| crystal | symmetry | system | method | remark | result | expt. |
|---|---|---|---|---|---|---|
| Ti6ScInN2 | P4/mmm | - | PET-OMAD-S (machine-learned potential) | - | bulk modulus B_0 145 GPa | - |
| fcc iridium | Fm-3m, cubic | - | r²SCAN | - | c44 276.5 GPa; VRH Poisson's ratio 0.239; longitudinal acoustic velocity (polycrystalline average) 5.591 km s⁻¹; shear sound speed (polycrystalline) 3.275 km s⁻¹; Debye temperature Θ_D from the average sound velocity 445.4 K | C44 = 256 GPa (single crystal, 300 K), Poisson's ratio = 0.26, longitudinal speed of sound = 5380 m/s (fcc, 293 K), transverse speed of sound = 3.29 km/s (polycrystal), Debye temperature = 420 K (low-temperature value) |
| Ga3SbAs4 | P3m1, trigonal | - | DFT-LDA | - | volume per atom 25 Å³ per atom | - |
| BaTiO3 (BTO) | Pm-3m, cubic | at 12 GPa | r²SCAN | - | unit-cell edge length a 3.920 Å; volumetric mass density 6.426 g/cc; mean NN distance 2.123 Å | BaTiO3 (cubic perovskite, Pm-3m) at ambient pressure: a = 4.012 Å (phase stable above 393 K); BaTiO3 (cubic, Pm-3m) at ambient pressure: density = 6.02 g/cm³ |
| FeCoSi | Pnma | at 10 GPa | GGA-PBEsol | doubtful: the cells may be in different spin or electronic states, so their differences needn't come from the stated change | relative volume variation -4.883 % | - |
| MoPbBa2O6 | C2/m, monoclinic | - | HSE | - | volumetric mass density 7.009 g/cc; mean NN distance 2.123 Å; unit-cell edge length a 10.41 Å; cell parameter along the b axis 6.023 Å; length of lattice vector c 6.175 Å; conventional unit cell angle β 124.5 deg | - |
| ZnRh2Nb | I4/mmm, tetragonal | - | r2SCAN-L | - | electronic density of states near the Fermi level (within about 0.2 eV) 0.393 states/eV per atom; average electron speed at the Fermi level 5.453 10⁵ m/s | - |
| Cd5Al2 | I4/mmm | at 2.5 GPa | r2SCAN+SOC | - | volume per atom 20 Å³ per atom | - |
| MgZn3Hg2S6 | P1 | - | r²SCAN | - | bulk modulus B_0 68 GPa | - |
| Al2Ta5Ti | P-4m2, tetragonal | - | GGA-PBEsol | - | theoretical VBM–CBM gap 0.0 eV | - |
| YLa3Ca2O8 | Amm2, orthorhombic | - | GGA-PBEsol | - | volume per atom 15 Å³ per atom | - |
| Sn2SeTe | - | sheet, on the lattice of Ge2SeTe | rMS-RPBEl | doubtful | E_vac − E_F 3.4 eV | - |
| Al2RuTi | F-43m, cubic | - | vdW-DF-C09 | - | directionally averaged hole effective mass (harmonic mean) 0.610 mₑ | - |
| MoN (molybdenum mononitride) | P63/mmc, hexagonal | - | r2SCAN+SOC | - | volume per atom 10 Å³ per atom | MoN (P63mc): volume = 10.01 Å³/atom (diffraction) |
| Co6PtGe4 | P3m1 | - | SevenNet-0 (machine-learned potential) | - | VRH shear modulus G 20.95 GPa; Young's modulus E in the Hill approximation 59.76 GPa; c11 181.6 GPa; c12 152.0 GPa; c13 101.4 GPa; c33 164.0 GPa | - |
| CoAl (cobalt aluminide) | P213, cubic | using the PtAl cell parameters | GGA-PBEsol | - | electronic density of states near the Fermi level (within about 0.2 eV) 1.177 states/eV per atom; spin polarization near the Fermi level -50.95 %; largest local magnetic moment (spin contribution) 0.954 μ_B | - |